GW (G₀W₀@HSE06) gives titanium orthosilicate (TiSiO4) (F-43m) a calculated band gap of 7.9 eV.

r2SCAN predicts that ordered MgSnP0.5As1.5 (Cc) has a volume of 27 Å³/atom.

r²SCAN+rVV10 predicts that Sn3HfS3Se5 (P3m1) has a mean electron mass of 0.52 m_e.

PBEsol predicts that Pt16BiSb (C2/m) has a bulk modulus of 245 GPa.

PET-MAD-S 1.6 (machine-learned potential) predicts that Sr2PdLiAs2 (P-6m2) has a volume of 24 Å³/atom.

HSE06 gives Cd6Au (R-3) a density of states within about 0.2 eV of the Fermi level of 0.304 states/eV per atom.

SevenNet-0 (machine-learned potential) gives Ba2CuO2F (R-3m) a lowest optical phonon at the zone centre (negative if imaginary) of 42.17 cm⁻¹.

PBEsol gives B20 manganese silicide (under biaxial strain of +1% in the (110) plane, other dimensions fixed) a density of states within about 0.2 eV of the Fermi level of 0.673 states/eV per atom, a spin polarisation near the Fermi level of -41.01 %, a largest spin moment on one atom of 0.986 μB, an energy relative to the unstrained cell of 3.405 meV/atom and a mean in-plane stress, positive in tension of 5.122 GPa. When unstrained MnSi (cubic B20, P213) is measured, the ordered moment is 0.4 μB (for Mn, 0 K).